Task: estimate the r2SCAN+U result for Cr2B2O5 (space group No. 2).
Answer: maximum atomic magnetic moment μ_max 3.13 μB, μ_0M 0.00 T and energy gain of the FM state over the most stable alternative spin configuration -20 meV per magnetic atom

Q: What does r2SCAN give for Mn5O8 (space group No. 12)?
A: The maximum atomic magnetic moment μ_max is 3.96 μB, the μ_0M is 0.00 T and the energy gain of the FM state over the most stable alternative spin configuration is -42 meV per magnetic atom.
Experimentally, it has an ordered moment of 2.4 μB (for Mn, 9 K, neutron powder diffraction).

Task: estimate the r2SCAN+rVV10 result for Mo2Tl3K2I11 (space group No. 12).
Answer: maximum atomic magnetic moment μ_max 2.15 μB, μ_0M 0.00 T and energy gain of the FM state over the most stable alternative spin configuration -240 meV per magnetic atom

Q: What does HSE06 give for Rb2CoO3 (space group Cmcm)?
A: The maximum atomic magnetic moment μ_max is 2.97 μB, the μ_0M is 0.00 T and the energy gain of the FM state over the most stable alternative spin configuration is -253 meV per magnetic atom.

Task: estimate the r2SCAN+U+rVV10 result for WTiBr6 (space group No. 84) (remark: the magnetic order is undecided).
Answer: maximum atomic magnetic moment μ_max 2.03 μB and μ_0M 0.00 T

Q: What does r2SCAN give for Ga2CoSr2O7 (space group No. 113)?
A: The maximum atomic magnetic moment μ_max is 2.99 μB, the μ_0M is 0.00 T and the energy gain of the FM state over the most stable alternative spin configuration is -33 meV per magnetic atom.

Q: What does PBE give for VSb (space group Cmcm)?
A: The maximum atomic magnetic moment μ_max is 1.80 μB, the μ_0M is 0.00 T and the magnitude of the spin polarization at the Fermi level is 0.0 %.

Task: estimate the r2SCAN result for CoTiO3 (space group R3c).
Answer: maximum atomic magnetic moment μ_max 2.49 μB, μ_0M 0.00 T and energy gain of the FM state over the most stable alternative spin configuration -14 meV per magnetic atom
Measurements on CoTiO3 (ilmenite, R-3) find an ordered moment of 3.08 μB (for Co, 1.5 K, neutron powder diffraction).

Task: estimate the r2SCAN+rVV10 result for AlAgCl5 (space group No. 12).
Answer: maximum atomic magnetic moment μ_max 0.38 μB, μ_0M 0.00 T and energy gain of the FM state over the most stable alternative spin configuration -3 meV per magnetic atom

Task: estimate the r2SCAN+rVV10 result for MoW2O2Br11 (space group No. 1) (remark: the magnetic order is undecided).
Answer: maximum atomic magnetic moment μ_max 1.98 μB, μ_0M 0.00 T and energy gain of the FM state over the most stable alternative spin configuration -148 meV per magnetic atom

Task: estimate the r2SCAN result for InCuNa2F7 (space group No. 74).
Answer: maximum atomic magnetic moment μ_max 0.76 μB, μ_0M 0.00 T and energy gain of the FM state over the most stable alternative spin configuration -55 meV per magnetic atom

Q: What does r2SCAN give for PdTiAs (space group No. 189)?
A: The maximum atomic magnetic moment μ_max is 0.79 μB, the μ_0M is 0.00 T, the magnitude of the spin polarization at the Fermi level is 0.0 % and the energy gain of the FM state over the most stable alternative spin configuration is -33 meV per magnetic atom.

Q: What does r2SCANh give for VO2 (space group P21/c)?
A: The maximum atomic magnetic moment μ_max is 0.78 μB, the μ_0M is 0.36 T and the energy gain of the FM state over the most stable alternative spin configuration is 11 meV per magnetic atom.

Q: What does r2SCAN give for Ca3Mn4O8 (space group R-3m)?
A: The maximum atomic magnetic moment μ_max is 4.23 μB, the μ_0M is 0.00 T and the energy gain of the FM state over the most stable alternative spin configuration is -22 meV per magnetic atom.

Task: estimate the r2SCAN result for Cu2Y2O5 (space group No. 33).
Answer: maximum atomic magnetic moment μ_max 0.64 μB, μ_0M 0.00 T and energy gain of the FM state over the most stable alternative spin configuration -1 meV per magnetic atom

Task: estimate the r2SCAN result for Sc4Fe2AlSi3 (space group P-1).
Answer: maximum atomic magnetic moment μ_max 2.11 μB, μ_0M 0.00 T, magnitude of the spin polarization at the Fermi level 2 % and energy gain of the FM state over the most stable alternative spin configuration -42 meV per magnetic atom